formula, space group, case, functional, V/N [Å^3/atom], measured
Cd4KP3, "R-3m, rhombohedral", -, PET-OMAD-S (machine-learned potential), 23.8, "volume = 24.20 Å³/atom (200 K, diffraction)"
ordered Sn0.5Ge0.25Si0.25O2, "C2, monoclinic", -, DFT (PBEsol), 15.8, -
CuAu-ordered In0.5Ga0.5Sb, "P-4m2, tetragonal", "biaxial ε∥ = -1%, (001) plane", DFT (PBEsol), 31.2, -
LaZn2, "Imma, orthorhombic", -, DFT (r2SCAN), 22.0, volume = 23.00 Å³/atom (diffraction)